Crystal; Symmetry; Case; measured; Method; Remark; Mean atomic volume [Å3/atom]
SrMgZnGa2; I-4m2, #119; external pressure of 4 GPa; -; r2SCAN+D3(BJ); -; 20.1
Ti3Cu4; I4/mmm, #139; -; volume 13.86 Å³/atom (diffraction); EAM (force field); doubtful: it relaxed to a cell whose proportions differ from the given one's by over 8%; 14.4
InSbSeTe2; C2/m, #12; [010] axis strained uniaxially by +2%; -; r2SCAN+D3(BJ); -; 30.6
Zr2As2TeSe; Imm2, #44; -; -; MS-B86bl; -; 21.7
NaYO2; P63/mmc, #194; [11-20] axis strained uniaxially by +1%; unstrained NaYO2 (C2/c): volume 13.62 Å³/atom (diffraction); r2SCAN+SOC; -; 14.1
Mg2Cd2HgSeTe4; Cm; -1% biaxial strain in the (010) plane; -; HSE06; -; 33.0
cubic Li3Sb; -; -; volume 17.75 Å³/atom (diffraction); r²SCAN; -; 17.4
Nb4Mo; I4/m; -; -; r²SCAN; -; 17.5
CsK2RbAu2P2; Pm; -; -; r²SCAN; -; 30.9
Ag2ZnSiS2Se2; C2, #5; -; -; r²SCAN; -; 22.3
AuAg3; I4/mmm; -; -; MACE-MPA-0 (machine-learned potential); -; 18.0
PtSeTe; P-3m1, #164; -; -; r2SCAN+rVV10; -; 22.6
NbMn4Pb; F-43m, #216; -; -; HSE12s; -; 19.9
MoCo2Au2; P-3m1, #164; -; -; PBEsol; -; 14.2
Cd6S5Se; P3m1, #156; -; -; OFR2; -; 25.5
chalcopyrite ZnSnN2; I-42d; -; -; PBEsol; -; 13.4
ZrIr2SSe5; Cm, #8; external pressure of 4.5 GPa; -; r2SCAN+rVV10; -; 19.6
Y4AgZn; P4/mmm, #123; -; -; HSE06; -; 27.5
SnCu; R-3m, #166; -; SnCu (P63/mmc): volume 19.33 Å³/atom (diffraction); r2SCAN+rVV10; -; 18.4
Mg2Hg3S4Se; R3m, #160; -; -; HSE06; -; 25.3
Hg3Te2Cl2; I213, #199; -; volume 29.01 Å³/atom (diffraction); MS1; -; 31.6
TiSSe; R-3m, #166; -; -; rVV10; -; 21.4
CsYZnSe3; Cmcm, #63; -; volume 29.82 Å³/atom (153 K, diffraction); PBEsol; -; 29.2
Ge5SSe3Te; R3m, #160; -; -; r²SCAN; -; 24.0
Mg6AuAg; I4/mmm, #139; -; -; PET-OMat-S (machine-learned potential); -; 20.1
MgZnIn4O8; F-43m; -; -; r2SCAN+rVV10; -; 12.6
Hf4S3Se3Te2; P3m1, #156; -; -; r2SCAN+rVV10; -; 25.7
MoCuNi2; Pmm2, #25; -; -; revTPSS; -; 11.9
Ni2PdSe4; Cmmm; -; -; HSE06; -; 17.9
Al2GaB2P5; Cm, #8; [010] axis strained uniaxially by +3%; -; LDA; -; 16.4
KCsLiVTe4; I-4, #82; -; -; r²SCAN; -; 39.5
Ga2SbSe4; I4/m, #87; -; -; r²SCAN; -; 26.9